evGW0@r2SCAN predicts that YTlPbI6 (P312) has a calculated minimum direct band gap of 4.663 eV.

r2SCAN predicts that Cd2Sc2O5 (cadmium scandium oxide) (R3m, No. 160) has a density of 5.225 g/cm^3, an average distance from each atom to its closest neighbor of 2.123 Å, an a of 3.440 Å, a c of 36.72 Å and an average distance from the Sc site to the atoms in its nearest-neighbour shell of 2.127 Å.

GFN1-xTB (tight binding) predicts that ordered Ge0.25Si0.75 (P3m1, No. 156) (-1.2% equibiaxial strain in (0001)) has a volume of 22 Å3/atom.

BLYP gives ScInF6 (scandium indium fluoride) (Fm-3m, No. 225) a calculated minimum direct band gap of 5.845 eV.

HSE06 gives 9R-ZnS (R3m, No. 160) a volume of 20 Å3/atom. Experiment gives ZnS (P63mc) a volume of 19.81 Å³/atom (diffraction).

r2SCAN gives intermetallic Ni2CuGa (P4/mmm, No. 123) a D(E) averaged from about 0.2 eV below to about 0.2 eV above E_F of 0.300 states/eV per atom.

HSE06 gives LiCdInSe3 (lithium cadmium indium selenide) (Cm, No. 8) a calculated minimum direct band gap of 2.033 eV.

HSE06 predicts that intermetallic Ir3Sn2Pb (R32, No. 155) has a ΔE_f of -0.2 eV atom⁻¹.

PBEsol+D3(BJ) predicts that Li4H2O2BrCl (Pm, No. 6) has a calculated band gap of 4.1 eV.

vdW-DF3-opt2 predicts that GeSe2 (P-3m1, No. 164) (remark: doubtful) has a D(E) averaged from about 0.4 eV below to about 0.4 eV above E_F of 0.379 states/eV per atom.

HSEsol predicts that Na3MnH6 (R-3) (-2.4% biaxial strain in the (11-20) plane) has a net spin moment of 0.2 μB/atom.

MS1 gives intermetallic Ru2AlNi (Pmm2, No. 25) (remark: doubtful: it includes the strain energy of another functional's geometry) a ΔE_f of -0.2 eV atom⁻¹.